PET-OMAD-S+D3(BJ) (machine-learned potential) gives chrysene (C$_{18}$H$_{12}$) (at 0.5 GPa) a mean atomic volume of 8.6 A^3/atom. When C18H12 (C2/c) at ambient pressure is measured, the volume is 9.49 Å³/atom (125 K, diffraction).
vdW-DF-C09 predicts that hafnium zirconium vanadium sulfide (HfZrVS$_6$) in P312 has a mean atomic volume of 19.8 A^3/atom.
HSE06+D3 gives CSe$_2$ in R-3c a mean atomic volume of 34.2 A^3/atom.
HSE06 hybrid DFT gives ZnInGaSe$_3$Te in P1 (P1 order with 67% unlike pairs) a mean atomic volume of 28.0 A^3/atom.